Computed values

SCAN run on Ga4AlBP6 (space group P3m1, trigonal) finished: volume per atom = 19.1 Å³/atom
r2SCAN+D3(BJ) run on HfPtSe4 (space group P1, triclinic) finished: volume per atom = 23.6 Å³/atom
DFT-PBEsol run on CrPt6Ga (space group P4/mmm, tetragonal) finished: volume per atom = 14.6 Å³/atom
vdW-DF2 run on Sr2Sc2O5 (space group P4/mmm), -3% uniaxial strain along [100], other dimensions held finished: m_e* = 0.77 m_e
DFT (r2SCAN) run on Ag2CdSnSe4 (space group Aem2, orthorhombic) finished: volume per atom = 28.4 Å³/atom
vdW-DF-C09 run on SiP (space group R-3m, rhombohedral) (remark: doubtful: the gap is so narrow that the bands may be crossed or inverted) finished: theoretical E_g (direct) = 1.848 eV; vs lab value: SiP (Cmc21): band gap = 1.71 eV
optPBE-vdW run on In6TeSe2S3 (space group P3m1, trigonal) finished: volume per atom = 30.6 Å³/atom
DFT-PBEsol run on Ga4AlN2As3 (space group R3m, rhombohedral), under an applied pressure of 10 GPa finished: density of states within about 0.2 eV of the Fermi energy = 0.094 states/eV per atom